- Zr3TiO8 (I-42m): r2SCAN lattice parameter a 5.045 angstrom, length of lattice vector c 10.46 angstrom
- In4Se3S (P3m1), Cl substituting for S, 1 in 4: PBE+D3(BJ) lattice parameter a 4.025 angstrom, length of lattice vector c 16.45 angstrom, average of the 3 shortest interatomic distances from the doping site 2.748 angstrom, relative change in mean atomic volume 1.123 %
- In4SbAs3 (P-43m), Sn substituting for Sb, 1 in 4: PBE lattice parameter a 6.308 angstrom, average of the 4 shortest interatomic distances from the doping site 2.790 angstrom, relative change in mean atomic volume 0.101 %
- KNa2AsO4 (I-42m), Sn substituting for As, 1 in 4: r2SCAN lattice parameter a 5.770 angstrom, length of lattice vector c 7.382 angstrom, average of the 4 shortest interatomic distances from the doping site 1.953 angstrom, relative change in mean atomic volume 3.348 %
- Li15Si4 (I-43d), As substituting for Si, 1 in 8: PBEsol lattice parameter a 10.58 angstrom, average of the 12 shortest interatomic distances from the doping site 2.760 angstrom, relative change in mean atomic volume -0.130 %
- laitakarite (Bi4Se3) (R-3m): PBE+D3(BJ) lattice parameter a 4.273 angstrom, length of lattice vector c 39.46 angstrom [experiment: a = 4.27, c = 39.97 Å (laitakarite type)]
- Ti3MoAl8 (Imm2), Ga substituting for Al (site 5 of 8), 6.25% Ga: PBEsol (remark: doubtful: the cells may differ in a second way, such as a distortion that only some of them made, so their differences needn't come from the stated change) lattice parameter a 3.898 angstrom, unit-cell parameter b 3.928 angstrom, length of lattice vector c 24.02 angstrom, average of the 12 shortest interatomic distances from the doping site 2.804 angstrom, relative change in mean atomic volume -0.214 %
- NaAgCl2 (P3m1): r2SCAN lattice parameter a 3.957 angstrom, length of lattice vector c 19.08 angstrom
- 15R-SiC (R3m), N substituting for C (site 3 of 5), 1 in 20: PBEsol lattice parameter a 3.078 angstrom, length of lattice vector c 37.66 angstrom, average of the 4 shortest interatomic distances from the doping site 1.914 angstrom, relative change in mean atomic volume -0.513 %
- Mo2S2SeTe (P3m1), Bi substituting for S (site 2 of 2), 1 in 8: PBE+D3(BJ) lattice parameter a 3.289 angstrom, length of lattice vector c 12.79 angstrom, average of the 3 shortest interatomic distances from the doping site 2.835 angstrom, relative change in mean atomic volume 2.536 %
- KYS2 (R-3m), P substituting for S, 1 in 26: r2SCAN lattice parameter a 4.043 angstrom, length of lattice vector c 22.03 angstrom, average of the 3 shortest interatomic distances from the doping site 2.832 angstrom, relative change in mean atomic volume 0.363 %
- indium phosphide (InP) (P6_3/mmc): PBE lattice parameter a 3.884 angstrom, length of lattice vector c 6.616 angstrom, D_calc 5.601 g/cc, mean NN distance 2.786 angstrom, minimum atomic pair distance r_min 2.786 angstrom [experiment: InP (F-43m): density 4.787 g/cm³ (300 K)]
- altaite (lead telluride), As substituting for Te, 1 in 16: PBEsol lattice parameter a 6.391 angstrom, average of the 6 shortest interatomic distances from the doping site 3.017 angstrom, relative change in mean atomic volume -1.894 %
- W2Se3Te (P3m1), Mo substituting for W (next to 6 Se), 1 in 8: rev-vdW-DF2 lattice parameter a 3.360 angstrom, length of lattice vector c 13.35 angstrom, average of the 6 shortest interatomic distances from the doping site 2.557 angstrom, relative change in mean atomic volume 0.097 %
- RbMo3Te3 (P6_3/m): PBEsol lattice parameter a 9.802 angstrom, length of lattice vector c 4.568 angstrom, D_calc 6.606 g/cc, mean NN distance 2.857 angstrom, minimum atomic pair distance r_min 2.638 angstrom [experiment: a = 9.812 Å]
- CsAg3S2 (C2/m): r2SCAN lattice parameter a 16.14 angstrom, unit-cell parameter b 4.325 angstrom, length of lattice vector c 9.121 angstrom, D_calc 5.893 g/cc, mean NN distance 2.686 angstrom, lattice angle β of the conventional cell 112.9 degrees [experiment: a = 16.175, b = 4.325, c = 8.98 Å (Guinier powder X-ray diffraction, on the paper's own axes)]